EuIrRhSi2 in I-4m2, No. 119 by HSE06 hybrid DFT -> calculated band gap 0.00 eV
PSb2SeSr6 in P2_1/c, No. 14 by HSE06 hybrid DFT -> calculated band gap 0.00 eV
Br6Cs2TiTl in P-1, No. 2 by HSE06 hybrid DFT -> calculated band gap 2.54 eV
BaLaN4Re in P2_1/m, No. 11 by HSE06 hybrid DFT -> calculated band gap 3.26 eV
OsRuTe4 in P2/m, No. 10 by r2SCAN meta-GGA -> calculated band gap 0.62 eV
GaSe5SnSr2 in Cmc2_1, No. 36 by HSE06 hybrid DFT -> calculated band gap 0.00 eV
CrCuHfS4 in P2, No. 3 by r2SCAN meta-GGA -> calculated band gap 0.86 eV
(SF3)(BF4) (trifluorosulfonium tetrafluoroborate) in Pnma, No. 62 by HSE06 hybrid DFT -> calculated band gap 7.58 eV
FeMn3Ni2O24P6 in P1, No. 1 by HSE06 hybrid DFT -> calculated band gap 2.07 eV
NaTlOsF6 in P312 by HSE06 hybrid DFT -> calculated band gap 2.24 eV
ordered Hf0.75Ti0.25Zn3 in P4/mmm, No. 123 by r2SCAN meta-GGA -> calculated band gap 0.00 eV
Sr2NiMoO6 in P21/c by HSE06 hybrid DFT -> calculated band gap 3.51 eV; vs experiment: Sr2NiMoO6 (I4/m): band gap 2.1 eV (nanostructure, optical absorption)